Sn3N4 (space group I-43d); PBEsol; VRH shear modulus G: 39.50 GPa; isotropic Young's modulus in the Voigt–Reuss–Hill (VRH) scheme: 101.0 GPa; C11: 96.98 GPa; C12: 65.67 GPa; C44: 72.03 GPa; vs observed: Sn3N4 (γ, spinel, Fd-3m): shear modulus = 64 GPa (nanoindentation)
PbSrRu2O6 (space group P4mm), on the lattice of PbSrSn2O6; LDA; net magnetization: 0.31 μ_B/atom
Ag2CuSn (space group P21/m), +4.5% biaxial strain in the (100) plane; LAK; total DOS at the Fermi energy: 0.234 states/eV per atom
InGa2Al3Sb6 (space group Pm); PBEsol; B_0: 51 GPa
Ag2Mn2AsSb (space group P4mm); PBEsol; density ρ: 8.255 g/cm3; average nearest-neighbor distance ⟨d_NN⟩: 2.586 angstrom; a: 3.867 angstrom; c-axis lattice parameter: 7.025 angstrom; ⟨d_NN⟩ (Ag site, 12-fold coordination): 2.894 angstrom
wurtzite MgSe; HSE06; calculated VBM–CBM gap: 3.65 eV; vs observed: MgSe (zincblende, F-43m): band gap = 4.0 eV
wurtzite CdO (space group P63mc); PBEsol; VRH shear modulus G: 16.25 GPa; isotropic Young's modulus in the Voigt–Reuss–Hill (VRH) scheme: 46.30 GPa; C11: 136.7 GPa; C12: 104.9 GPa; C13: 90.58 GPa; C33: 103.6 GPa
BiInGa2O6 (space group P-3m1); LDA; formation enthalpy: -1.76 eV atom⁻¹
Sn3S2Se (space group P-3m1), +0.5% uniaxial strain along [11-20]; WC; calculated VBM–CBM gap: 0.00 eV
Sn2Si3 (space group Cm); PBEsol; calculated VBM–CBM gap: 0.21 eV
cubic CsGeCl3 (space group Pm-3m); SCAN; reciprocal of the direction-averaged inverse hole effective mass: 0.087 m₀
PbSi3C4 (space group P3m1); PET-OMAD-S (machine-learned potential) (remark: without LO-TO splitting); top zone-centre optical mode: 882 1/cm
Ta2TiCN2 (space group Pm); MACE-MPA-0 (machine-learned potential) (remark: without LO-TO splitting); top zone-centre optical mode: 601 1/cm
KLaMnO3 (space group C2/m); PBE+U; average volume per atom: 16.8 Å^3/atom
CdZnS2 (space group P3m1), -1.2% biaxial strain in the (10-10) plane; Stillinger-Weber (force field); average volume per atom: 21.8 Å^3/atom
Co (space group Fm-3m); LDA+SOC; electronic density of states near the Fermi level (within about 0.2 eV): 1.219 states/eV per atom; ⟨v_F⟩: 3.483 10⁵ m/s; largest on-site spin moment: 1.673 μ_B; vs observed: Co (cubic close-packed (fcc), nanocrystalline, Fm-3m): ordered moment = 1.8 μB (film, 21.6 nm, for Co, 300 K, SQUID magnetometry)
LaEuAl8 (space group Cmmm); PBE; average volume per atom: 21.3 Å^3/atom
ZnGeO3 ilmenite, +1% biaxial strain in the (10-10) plane; HSE06@PBE; calculated min. direct gap: 3.917 eV
Hf2GeO6 (space group Immm); PBEsol; electron effective mass: 0.50 m₀
LiCoOSe (space group R3m), at 3 GPa; PET-OMat-S (machine-learned potential); average volume per atom: 12.1 Å^3/atom
CaCdC2O6 (space group R-3); PBEsol; a: 4.987 angstrom; c-axis lattice parameter: 16.49 angstrom; density ρ: 3.823 g/cm3; average nearest-neighbor distance ⟨d_NN⟩: 1.500 angstrom
Co2NiSi6 (space group I4/mmm), +2.4% biaxial strain in the (001) plane, other dimensions held; PBE (remark: without LO-TO splitting); top zone-centre optical mode: 376 1/cm
SnGeSb4Te8, isolated sheet, +1.6% uniaxial strain in its plane, at right angles to a shortest lattice vector, other dimensions held; HSE06 (remark: doubtful: the k-points may have missed a band edge, or a crossing of bands); ionization energy: 5.40 eV
TaTiCN (space group P4/mmm); TPSS; average volume per atom: 10.4 Å^3/atom
Sr2TiMoO6 (space group I4/m), -4.5% uniaxial strain along [100], other dimensions held; PBE; average nearest-neighbor distance ⟨d_NN⟩: 2.094 angstrom; min. Sr–1NN distance: 2.643 angstrom; maximum first-shell bond length around strontium: 2.919 angstrom
ZrTaC2 (space group P4/mmm), +1.6% biaxial strain in the (001) plane; PBE; (001) out-of-plane strain: -0.594 %
GaAl3As4 (space group Amm2), +2.4% biaxial strain in the (100) plane; PBEsol; a: 3.966 angstrom; unit-cell parameter b: 8.223 angstrom; c-axis lattice parameter: 11.61 angstrom; density ρ: 3.950 g/cm3; average nearest-neighbor distance ⟨d_NN⟩: 2.473 angstrom; min. As–1NN distance: 2.473 angstrom
AlAgCu (space group Imma); rev-vdW-DF2; electronic density of states near the Fermi level (within about 0.2 eV): 0.264 states/eV per atom
WMoS4 (space group P-6m2), +3% uniaxial strain along [11-20], other dimensions held; rev-vdW-DF2; calculated VBM–CBM gap: 0.71 eV; vs observed: unstrained WMoS4 (alloy, P63/mmc): band gap = 1.4 eV (photoluminescence at ambient conditions)
MnTe (space group Cmc21), +1.5% uniaxial strain along [010]; vdW-DF2; net magnetization: 0.00 μ_B/atom
InScSTe2, isolated sheet; PBE (remark: doubtful: it includes the strain energy of another functional's geometry); formation enthalpy: -0.86 eV atom⁻¹
CuAu-ordered InGaP2; PBE; density ρ: 4.347 g/cm3; average nearest-neighbor distance ⟨d_NN⟩: 2.449 angstrom; a: 4.041 angstrom; c-axis lattice parameter: 5.765 angstrom; ⟨d_NN⟩ (P site, 4-fold coordination): 2.484 angstrom